DFT results

Task: estimate the DFT-PBEsol result for a nanosheet of C3NH5Br (remark: doubtful).
Answer: hole effective mass (harmonic mean over directions) 2.865 m_e

Q: What does DFT-PBEsol give for CuTaF6 (P42/mcm)?
A: The compression modulus is 50 GPa.

Q: What does DFT (r2SCAN) give for PdCuAsO (P4/nmm) (+1.5% equibiaxial strain in (001))?
A: The a-axis length is 3.976 Å, the c-axis lattice parameter is 8.460 Å, the mass density is 6.478 g/cm³, the mean nearest-neighbor separation is 2.237 Å, the shortest O nearest-neighbour distance is 2.003 Å and the maximum distance from O to its first-shell neighbors is 2.003 Å.

Task: estimate the SCAN+rVV10 result for BiAs2Te3 (P-3m1) (+1.2% shear strain between [1-100] and [0001]).
Answer: energy relative to the unstrained structure 0.460 meV/atom and shear stress 0.455 GPa

Task: estimate the DFT (r2SCAN) result for NiMo8 (I4/mmm).
Answer: average DOS within approximately ±0.2 eV of the Fermi level 0.974 states/eV per atom, G_VRH 86.17 GPa, VRH Young's modulus 232.8 GPa, elastic stiffness constant C11 380.8 GPa, elastic stiffness constant C12 197.3 GPa and elastic stiffness constant C13 193.2 GPa

Task: estimate the DFT-PBEsol result for NaLaZr2O6 (R3) (ε = -2.25% along [1-100], all other strain components zero).
Answer: average electron effective mass 1.29 m_e

Task: estimate the r2SCAN+rVV10 result for MnCr2Co5 (Cmmm).
Answer: formation energy from the elements 0.30 eV/atom

Q: What does DFT-PBEsol give for HfCrNb2C4 (C2/m) (ISPIN = 1)?
A: The a-axis length is 10.27 Å, the b lattice parameter is 3.116 Å, the c-axis lattice parameter is 5.395 Å, the mass density is 9.059 g/cm³ and the mean nearest-neighbor separation is 2.161 Å.

Q: What does SevenNet-l3i5 (machine-learned potential) give for Mg2Rh2Ga3 (C2/m) (remark: doubtful: it relaxed to a cell whose proportions differ from the given one's by over 8%)?
A: The average volume per atom is 17.1 Å3/atom.

Task: estimate the MACE-MPA-0 (machine-learned potential) result for platinum(II) oxide (P42/m).
Answer: average volume per atom 12.4 Å3/atom
Experimentally, PtO (P42/mmc) has a volume of 12.34 Å³/atom (diffraction).

Q: What does DFT (r2SCAN) give for CuGa2Te4 (P-42m)?
A: The mass density is 5.729 g/cm³, the mean nearest-neighbor separation is 2.592 Å, the a-axis length is 5.754 Å, the c-axis lattice parameter is 6.245 Å and the min. NN distance for Cu is 2.578 Å.

Q: What does SCAN give for Pd2B (Pnnm) (under 4 GPa pressure)?
A: The average DOS within approximately ±0.4 eV of the Fermi level is 0.247 states/eV per atom.

Q: What does GW (G0W0 from r2SCAN) give for CaCu2O2 (I41/amd)?
A: The computed smallest valence-to-conduction band gap at the same k-point is 1.912 eV.

Q: What does PET-OMat-S (machine-learned potential) give for HgAg4As2 (R-3m)?
A: The elastic stiffness constant C11 is 41.17 GPa, the elastic stiffness constant C12 is 121.2 GPa, the elastic stiffness constant C13 is 51.41 GPa, the elastic stiffness constant C33 is 55.95 GPa and the elastic stiffness constant C44 is -33.28 GPa.

Q: What does DFT (r2SCAN) give for La3Cu (Pnma) (+1.5% biaxial strain in the (001) plane, other dimensions held)?
A: The average DOS within approximately ±0.4 eV of the Fermi level is 1.220 states/eV per atom, the energy relative to the unstrained structure is 3.103 meV/atom and the mean biaxial stress (tension positive) is 1.079 GPa.

Task: estimate the PET-OMAD-S (machine-learned potential) result for Hf3TaAl2C2 (P-6m2).
Answer: formation energy from the elements -0.69 eV/atom

Task: estimate the hybrid DFT (HSE06) result for RuPt2CoGe2 (P-6m2).
Answer: average DOS within approximately ±0.2 eV of the Fermi level 0.609 states/eV per atom

Task: estimate the DFT (r2SCAN) result for ScTiSnN (P-3m1).
Answer: average DOS within approximately ±0.2 eV of the Fermi level 0.470 states/eV per atom, G_VRH 85.07 GPa, VRH Young's modulus 209.8 GPa, elastic stiffness constant C11 244.1 GPa, elastic stiffness constant C12 81.27 GPa and elastic stiffness constant C13 67.14 GPa

Task: estimate the MACE-MPA-0 (machine-learned potential) result for Pb2Cd2BeSe5 (Cm).
Answer: lowest zone-centre optic mode frequency (negative when imaginary) 23.49 cm^-1

Q: What does DFT-PBEsol give for MgIn2SeSTe2 (Pc)?
A: The average volume per atom is 30.6 Å3/atom.

Task: estimate the rev-vdW-DF2 result for Pt4CuAl5 (P4/mmm) (remark: doubtful: it includes the strain energy of another functional's geometry).
Answer: formation energy from the elements -0.79 eV/atom

Q: What does optB86b-vdW give for Re2Sn2S7Se (P3m1)?
A: The net magnetization is 0.14 μB per atom.

Q: What does DFT (r2SCAN) give for CuGe2Bi3 (Cc) (under 1 GPa pressure)?
A: The average DOS within approximately ±0.4 eV of the Fermi level is 0.181 states/eV per atom.

Q: What does MS-PBEl give for TiCo2B4 (Immm)?
A: The average DOS within approximately ±0.2 eV of the Fermi level is 0.358 states/eV per atom.

Q: What does PBEsol+SOC give for Ni5Cu3 (Cmmm)?
A: The computed energy gap is 0.00 eV.

Q: What does PBEsol+DMFT give for Mn3FeB3C (Pm) (+0.8% equibiaxial strain in (001))?
A: The max. long-lived d moment (PM state) is 1.139 μ_B, the largest instantaneous d-shell magnetic moment is 2.191 μ_B and the quasiparticle mass enhancement factor m*/mb is 2.442.

Q: What does HSE06+BSE give for double perovskite strontium aluminum tantalate (Fm-3m)?
A: The ground-state direct-exciton binding energy is 0.944 eV, the reflectance R at λ = 589 nm is 11.85 % and the refractive index at 589 nm is 2.050.

Task: estimate the TASK result for ZrSn2S4Se2 (Cm).
Answer: computed energy gap 1.22 eV

Task: estimate the DFT (r2SCAN) result for SrCaHf2O6 (P4/mmm).
Answer: a-axis length 4.087 Å, c-axis lattice parameter 8.173 Å, mass density 7.062 g/cm³ and mean nearest-neighbor separation 2.207 Å

Task: estimate the rev-vdW-DF2 result for Sn2HfF8 (C2/m).
Answer: computed energy gap 3.93 eV

Q: What does EAM (force field) give for Ta4AlW5 (P4/mmm)?
A: The average volume per atom is 16.8 Å3/atom.

Task: estimate the hybrid DFT (HSE06) result for Mg3SnSi2O8 (C2/m) (-2% equibiaxial strain in (100)).
Answer: maximum distance from O to its first-shell neighbors 1.657 Å and relative change in the (100) interplanar spacing 3.101 %